According to PBE+D3(BJ), Se [P3121] (+1% uniaxial strain along [0001]) has an a of 4.018 Å, a lattice constant c of 5.185 Å, a crystal density of 5.428 g/cm³, a mean nearest-neighbor separation of 2.450 Å, a shortest Se nearest-neighbour distance of 2.450 Å and a first-shell Se bond distance (max.) of 2.450 Å. Experimentally, unstrained Se (hexagonal, P3121) has a = 4.36 Å (298 K) and a density of 4.8 g/cm³ (300 K). According to DFT (PBEsol), rutile tin dioxide (+1.5% [001] uniaxial strain) has a wavenumber of the lowest-lying optical phonon at the Brillouin zone centre (negative if imaginary) of 107.3 cm-1. At the MEAM (force field) level, L12 PdCu3 [Pm-3m, #221] (under biaxial strain of +2% in the (001) plane) shows a wavenumber of the lowest-lying optical phonon at the Brillouin zone centre (negative if imaginary) of 111.0 cm-1. At the DFT (PBE) level, Mg1 O6 Zn5 [P31m, #157] shows a volume per atom of 12.4 Å^3/atom. According to HSE06@PBE, InGa5P6 [Cm] has a theoretical bandgap of 1.98 eV. At the DFT (r2SCAN) level, tetragonal Ruddlesden–Popper La4310 shows a maximum local spin moment of 1.330 μ_B. According to DFT (PBEsol), ordered CdSe0.2Te0.8 [Imm2, #44] has a theoretical bandgap of 0.49 eV. Experiment gives CdSe0.2Te0.8 (alloy, F-43m) a band gap of 1.43 eV (photoluminescence). At the SevenNet-0 (machine-learned potential) level, Cr1 N3 Ti2 [Immm, #71] (under biaxial strain of +0.8% in the (001) plane) shows a volume per atom of 9.4 Å^3/atom. At the DFT (PBEsol) level, Co1 Mn1 Pt1 [I4mm, #107] shows a maximum local spin moment of 2.860 μ_B. According to DFT (r2SCAN), Fe1 O6 Rb2 Se2 [R-3m, #166] has a maximum local spin moment of 3.660 μ_B. According to PBE+D3(BJ), Re1 S3 Se1 V1 [P3m1, #156] has a DOS near E_F (about ±0.2 eV) of 0.743 states/eV per atom. According to hybrid DFT (HSE06), In2GaAlSb4 [Cm] has a theoretical direct gap E_g,dir of 0.504 eV. At the MACE-MPA-0 (machine-learned potential) level, ordered Hf0.5Zr0.5O2 [Pc, #7] (under biaxial strain of +2.25% in the (010) plane) shows an energy relative to the unstrained structure of 15.86 meV atom⁻¹ and a ⟨σ_∥⟩ (tension positive) of 9.659 GPa. According to DFT (PBEsol), PbTiO3 [Amm2] has a directional harmonic mean hole mass ⟨1/m_h*⟩⁻¹ of 0.449 mₑ. At the rigid-ion Morse (force field) level, zinc metasilicate [Pnma, #62] shows a volume per atom of 8.6 Å^3/atom. Experiment gives ZnSiO3 (C2/c) a volume of 11.05 Å³/atom (diffraction). According to PBE+D3(BJ), S1 Se3 Ta1 W1 [P3m1, #156] (uniaxial [11-20] strain of -3%, laterally clamped) has a DOS near E_F (about ±0.2 eV) of 0.447 states/eV per atom, an energy relative to the unstrained structure of 11.35 meV atom⁻¹ and a uniaxial stress (tension positive) of -6.324 GPa. At the rev-vdW-DF2 level, C1 Hf4 N3 [Cmmm, #65] (under biaxial strain of +0.5% in the (001) plane) shows a DOS near E_F (about ±0.2 eV) of 0.270 states/eV per atom. According to PBE+D3(BJ), NbWS3Se [P3m1] (-2.4% biaxial strain in the (0001) plane) has a volume per atom of 17.7 Å^3/atom. According to GW (G0W0@PBE), lithium niobate [P4mm, #99] (under +1.12% shear between [001] and [110]) has a theoretical bandgap of 3.38 eV. Experimentally, unstrained LiNbO3 (trigonal, R3c) has a band gap of 4.0 eV. At the DFT (PBEsol) level, Ba2 O6 Sn1 Ti1 [Fm-3m, #225] (lattice fixed to that of Ba2ZrSnO6) shows a mean nearest-neighbor separation of 2.215 Å and an average distance from the Ti site to its 6 nearest neighbors of 2.021 Å. At the DFT (PBE) level, Sb [Pm-3m] shows a B_0 of 54 GPa. Experimentally, Sb (R-3m) has a bulk modulus of 38.3 GPa (298 K). At the DFT (PBE) level, rock-salt ZnTe [Fm-3m] shows a volume per atom of 23.9 Å^3/atom. In experiments on ZnTe (F-43m), the volume is 28.22 Å³/atom (diffraction). According to MACE-MPA-0 (machine-learned potential), Fe4 Mn1 Pt5 [P2/m, #10] (remark: not the ground state) has a wavenumber of the lowest-lying optical phonon at the Brillouin zone centre (negative if imaginary) of 71.30 cm-1. At the rev-vdW-DF2 level, 1T-HfSe2 [P-3m1] shows a modulus of rigidity (Hill average) of 25.79 GPa, an E_Hill of 62.86 GPa, an elastic stiffness constant C11 of 126.4 GPa, an elastic stiffness constant C12 of 25.93 GPa and an elastic stiffness constant C13 of 10.48 GPa.